Calculated properties

According to DFT (PBEsol), tetragonal Nb1 Pd1 Ta1 [P4/nmm, No. 129] ((001)-plane biaxial strain: -3%) has a volume of 16.1 Å³/atom.
At the r2SCAN meta-GGA level, hexagonal As2 Ba3 P1 [P-62m, No. 189] shows a volume of 35.3 Å³/atom.
According to r2SCAN meta-GGA, monoclinic Al1 O4 W1 [C2/m, No. 12] ((100)-plane biaxial strain: +3%) has a volume of 10.2 Å³/atom. Experiment gives unstrained Al1 O4 W1 (C2/m) a volume of 9.78 Å³/atom (diffraction).
According to DFT (PBEsol), tetragonal Mg1 Ni4 Si3 Y2 [P-4m2, No. 115] has a volume of 15.1 Å³/atom.